Calculated properties

NiGeTeO6 (P-31c) by r²SCAN+U+rVV10 => elongation of the Wulff shape 1, flatness of the equilibrium crystal habit 1.6, area-averaged γ of the equilibrium crystal shape (ECS) 1.38 J m-2, formation energy at a particle size of 5 nm -1.321 eV per atom
GeSb2S4 (R3m) by vdW-DF-cx => density 4.66 g/cc, energy relative to competing phases 69 meV atom⁻¹
LiSrN (Pnma) by DFT (r2SCAN) => magnetic moment 0.00 Bohr magnetons per atom
InBi3S6 (P21/m) by optB86b-vdW => formation enthalpy -0.44 eV per atom
(211) Be2MoTa2 surface (P4/mbm) by DFT (r2SCAN) => WF 4.49 eV
(10-12) Hf2YN3 surface (P-3m1) by DFT (r2SCAN) => DFT-r2SCAN H2O adsorption energy -0.68 eV
(101) thallium chromate surface (Pnma), spin-unpolarized by r²SCAN+rVV10 => surface energy γ 0.30 J m-2
Pb7GeO16 (Immm) by DFT (r2SCAN) => formation enthalpy -1.03 eV per atom
GaNaGeS4 (P21/c) by r²SCAN+rVV10 => density 2.76 g/cc, energy relative to competing phases 43 meV atom⁻¹, crystal binding energy relative to isolated atoms 3.73 eV per atom
Al2Zn15Y2 (R-3m) by DFT (r2SCAN) => rigidity modulus 67 GPa, Young's modulus 162 GPa
Cd5Au (P-62m), face: (0 0 1) by r²SCAN, with faces that a learned potential relaxed and DFT didn't => energy of formation of a 5 nm nanocrystal based on surface slabs optimised with an ML potential instead of DFT 0.059 eV per atom
(121) VLuO3 perovskite surface by r²SCAN+U => IP 4.54 eV
Heusler PbPd2Y (Fm-3m) by DFT (r2SCAN) => cell volume per atom 20.0 Å3/atom; vs experiment: volume 19.46 Å³/atom (diffraction)
(201) Pt2Pd3La surface (Cmmm) by DFT (r2SCAN) => WF 4.35 eV
SnPd7P2 (I4/mmm) by the RPA on formation and cohesion (on r²SCAN's orbitals) (remark: from white Sn) => formation energy E_f at the RPA level -0.51 eV per atom
AlSc3C3 (Pmma) by r²SCAN+rVV10 => rigidity modulus 67 GPa, Young's modulus 166 GPa